cubic CoAl2O4 (Fd-3m, #227) | LDA | lattice parameter a 8.010 Å | mass density 4.573 g cm⁻³ | mean nearest-neighbour distance 1.903 Å | minimum first-shell coordination distance d_min of O 1.900 Å | first-shell O bond distance (max.) 1.923 Å [observed: a = 8.1 Å (H1_1 (spinel type), diffraction), density 4.37 g/cm³ (293 K)]
tetragonal Zr2Nb3N5 (I4/mmm, #139) | PBEsol | ΔHf -1.50 eV per atom
tetragonal YRh2Si2 (I4/mmm, #139), under 2 GPa pressure | PBEsol (remark: without LO-TO splitting) | maximum zone-center phonon frequency (no LO-TO splitting) 472 cm^-1
tetragonal Ba2ZrPbO6 (P4/mmm, #123) | LDA | volume per atom 14.9 Å³/atom
TiF3 (Pm-3m) | WC | net magnetic moment μ 0.25 μB per atom
trigonal InGa3S4 (P3m1, #156) | PBE+D3(BJ) | ΔHf -0.68 eV per atom
orthorhombic SnSi2O6 (C222, #21), constrained to the GeSi2O6 lattice | PBE | lowest q = 0 optical phonon frequency ν_opt (minus sign if imaginary) -149.0 cm^-1
rutile SnO2 | r2SCAN | calculated Eg^dir 1.344 eV [observed: band gap 3.6 eV (300 K, optical)]